Calculated properties

When CdYCsSe3 (Cmcm) is measured, the optical gap is 2.54 eV (for light along the 11.1 Å axis, at an unstated temperature, by optical absorption, on a single crystal). Calculations on CdYCsSe$_{3}$ [#63] (share: 10) with HSE06 with 10% exact exchange yield an E$_{g}$ (HSE06, α = 10%) of 2.53 eV. Calculations on half-Heusler RhTiSb [#216] (share: 10) with HSE06 with 10% exact exchange yield an E$_{g}$ (HSE06, α = 10%) of 1.03 eV.